β-HgS (F$\bar{4}$3m) by SCAN => volume per atom 26 Å3/atom; vs measured: volume 25.05 Å³/atom (diffraction)
Ga4Te3Se (P3m1), at 6 GPa by DFT-LDA => volume per atom 24 Å3/atom